First-principles data

Q: What does PET-OMat-S (machine-learned potential) give for Si₂CGe in #160 (+0.75% [112̄0] uniaxial strain)?
A: The atomic volume is 15.4 A^3/atom.

Task: estimate the DFT (PBE) result for HfTa₃C₄ in #221.
Answer: atomic volume 11.5 A^3/atom

Task: estimate the r2SCAN+rVV10 result for K2Sn2H5Br in P4/mmm (at 1 GPa).
Answer: atomic volume 20.0 A^3/atom

Task: estimate the DFT (PBE) result for Ru2Cu5Al5 in R3 (+1% biaxial strain in the (0001) plane).
Answer: atomic volume 13.8 A^3/atom

Experiment gives SiO2 (P3221) a volume of 12.56 Å³/atom (diffraction).
Task: estimate the BKS (force field) result for α-quartz SiO₂.
Answer: atomic volume 12.7 A^3/atom

Task: estimate the MACE-MPA-0 (machine-learned potential) result for Ag₂LiScI₆ in #225 (pressurized to 6 GPa).
Answer: atomic volume 30.7 A^3/atom

Task: estimate the rigid-ion Morse (force field) result for Ruddlesden-Popper Sr₂SnO₄ in #139 ((001)-plane biaxial strain: -0.5%).
Answer: atomic volume 14.9 A^3/atom

Q: What does DFT (PBEsol) give for PdCoGaAl in P4mm (at 2 GPa)?
A: The atomic volume is 12.7 A^3/atom.

Task: estimate the r2SCAN meta-GGA result for Nb₄CN₃ in #156 ((0001)-plane biaxial strain: -0.75%).
Answer: atomic volume 13.5 A^3/atom

Q: What does MACE-MPA-0 (machine-learned potential) give for CoPt3GeSi3 in Pm (at 8 GPa)?
A: The atomic volume is 14.2 A^3/atom.

Q: What does DFT (PBE) give for In4GaPAs4 in I4mm?
A: The atomic volume is 22.5 A^3/atom.

When Ag (Fm-3m) is measured, the volume is 16.87 Å³/atom (diffraction).
Q: What does DFT (PBE) give for face-centered cubic Ag?
A: The atomic volume is 17.8 A^3/atom.